HSE06 predicts that Si3As4 (space group P-43m) has a computed Eg (direct) of 0.99 eV and a computed Eg (with SOC) of 0.88 eV. r2SCAN gives Na3Mg2SbS6 (space group C2/m) a computed Eg (direct) of 1.50 eV and a computed Eg (with SOC) of 1.44 eV. HSE06 gives Y4Zr3O12 (space group P-1) a computed Eg (direct) of 5.96 eV and a computed Eg (with SOC) of 5.83 eV. HSE06 predicts that BaNd2NiO5 (space group Immm) (remark: 4f levels left out) has a computed Eg (direct) of 3.67 eV. HSE06 predicts that GdBr2Cl (space group C2/m) has a computed Eg (direct) of 5.06 eV. As measured, SrO (Fm-3m) has a smallest direct gap of 5.79 eV (NaCl type, single crystal, 2 K, direct gap at X point) and a band gap of 6.1 eV (rocksalt, powder, O K-edge XES and XAS). HSE06 predicts that B1 strontium oxide has a computed Eg (direct) of 4.87 eV and a computed Eg (with SOC) of 4.77 eV. r2SCAN+rVV10 gives YBO3 (space group P21/c) a computed Eg (direct) of 5.91 eV. As measured, Ga2O3 (R-3c) has a smallest direct gap of 5.3 eV (α (corundum)). HSE06 gives alpha-gallium(III) oxide a computed Eg (direct) of 4.87 eV.